Calculated properties

When a (001) film of YCoAl2 (about 14 Å thick, with Ge for the outermost Al) is calculated with r2SCAN, the work function Φ is 4.32 eV.
When a (010) film of AgCo2NiF8 (about 10 Å thick (on the ordered crystal's own axes), with H for the outermost F) is calculated with HSE06, the magnetic moment is 0.61 μB per atom.
We ran WC on the (100) orthorhombic Ti3Ga surface [#59] (6.9 Å thick film) and found that its density of states within about 0.2 eV of the Fermi energy is 1.408 states/eV per atom.
We ran r²SCAN+D3(BJ)-ATM on a substitutional Au impurity at the Mg site in orthorhombic magnesium selenate (MgSeO4) [#62] (1 in every 8 substituted) and found that its substitution energy is 7.83 eV.
When the (100) orthorhombic LaPdGa2Si surface [#44] (4.2 Å thick film) is calculated with PBEsol, the work function Φ is 4.01 eV.
When a slab cut parallel to the (100) plane of Au8Ag3 (approximately 13 Å thick, {510} in cubic notation, with platinum replacing the outermost gold) is calculated with HSE06, the work function Φ is 4.96 eV.
We ran HISS on the (001) face of monoclinic potassium tetraiodoaurate(III) (KAuI4) [#14] (6.8 Å thick film) (remark: doubtful: it includes the strain energy of another functional's geometry) and found that its E_surf is 0.06 J/m^2.
When the (001) cubic Nb4SnSe8 surface [#216] (5.3 Å thick film) is calculated with PET-OMAD-S (machine-learned potential), the E_surf is 0.35 J/m^2.
We ran HSE06+D3(BJ) on an isolated sheet of monoclinic W5S7Se3 [#8] (1-layer-thick film) and found that its calculated smallest direct gap is 2.229 eV and its direction-averaged hole mass mh (harmonic mean) is 0.374 m0. As measured, WS1.4Se0.6 (alloy, P63/mmc) has an optical gap of 1.81 eV (1 layer, micro-photoluminescence peak).
When the (11-20) surface of RbMgCrBr6 [P312] (13.3 Å film) is calculated with HSE06, the ⟨dNN⟩ is 2.591 Å, the geometric slab thickness excluding atomic radii is 13.41 Å and the shortest nearest-neighbor distance is 2.365 Å.
We ran PBEsol on a substitutional In impurity at the Mg site in tetragonal MgLaY [#107] (1 in every 9 substituted) and found that its substitution energy is -0.95 eV.
When the (10-10) trigonal Cs2LiCrBr6 surface [#164] (19.3 Å thick film) is calculated with mBEEF (remark: doubtful: it includes the strain energy of another functional's geometry), the E_surf is 0.13 J/m^2.
We ran HSE06 on the (100) face of orthorhombic sodium trifluorocuprate (NaCuF3) [#62] (8.3 Å thick film) and found that its ⟨dNN⟩ is 1.959 Å, its geometric slab thickness excluding atomic radii is 7.630 Å and its shortest nearest-neighbor distance is 1.838 Å.
When a neutral S-on-Ge antisite defect (site 3 of 5) in monoclinic Ge8S3Te5 [#8] (supercell size: 32 atoms) is calculated with r²SCAN0 (remark: doubtful), the calculated maximum gap around the Fermi energy is 1.159 eV and the calculated E_LUMO − E_HOMO is 1.159 eV.
We ran r²SCAN+SOC on the (0001) hexagonal Rb2KAs surface [#194] (10.7 Å thick film) and found that its E_vac − E_CBM is 1.55 eV.
We ran HSE06 on tetragonal CuAuAl2Se4 [#82] and found that its calculated band gap Eg is 1.81 eV.